Calculated properties

K2AlF6, (10-10) slab, slab thickness of about 10 Å, indexed in the ordered cell, K atoms nearest the surface replaced with Na
functional: HSE06 hybrid DFT
E_vac − EF: 9.61 eV

SrCa2Au3 (space group P4/mmm)
functional: DFT (PBEsol)
bulk modulus B0: 54 GPa

Ca2Pd3AuGa4 (space group C222), Zn on the Ga site (site 2 of 3), site fraction 1/12
functional: DFT (PBEsol)
DOS within ~0.4 eV of EF: 0.489 states/eV per atom

Sc4Zn (space group I4/mmm), (101) face, film thickness 12.7 Å
functional: rev-vdW-DF2
DOS within ~0.2 eV of EF: 1.542 states/eV per atom

IrCo2Pt (space group P4/nmm)
functional: HSE06 hybrid DFT
DOS within ~0.2 eV of EF: 0.458 states/eV per atom
spin polarization P close to the Fermi level: -39.59 %

K4CdCl6 (space group R-3c)
functional: HSE06 hybrid DFT
theoretical largest gap near EF: 5.487 eV
theoretical energy of the lowest unoccupied state relative to the highest occupied state: 5.487 eV

Ru2Rh (space group P-3m1), (10-10) surface, 9.3 Å film
functional: r2SCAN meta-GGA
surface formation energy: 2.94 J m-2

Y2Cu4GaAl3 (space group C222)
functional: r2SCAN meta-GGA
DOS within ~0.4 eV of EF: 0.449 states/eV per atom

URh2Ge2 (space group Cmme), As on the Ge site (5-fold site), site fraction 1/12
functional: SOGGA11
remark: not the ground state
DOS within ~0.4 eV of EF: 1.616 states/eV per atom
spin polarization P close to the Fermi level: 58.74 %
net spin magnetisation per cell: 9.356 Bohr magnetons
maximum local spin moment: 1.683 Bohr magnetons

Ca2PdCuP2 (space group P-6m2), Mg on the Ca site, site fraction 1/18
functional: r2SCAN meta-GGA
DOS within ~0.4 eV of EF: 0.197 states/eV per atom

CdCl2-type NiO2, two-dimensional structure, 1L
functional: LAK
conduction band minimum below the vacuum level: 6.92 eV

Lu2Si2O7 (space group P21/c), neutral O-site vacancy (site 3 of 4), 44 atoms/cell
functional: DFT (PBEsol)
theoretical largest gap near EF: 3.172 eV
theoretical energy of the lowest unoccupied state relative to the highest occupied state: 3.172 eV
experiment: undoped Lu2Si2O7 (C2/m): optical gap 7.15 eV (10 K, exciton peak in synchrotron VUV luminescence excitation)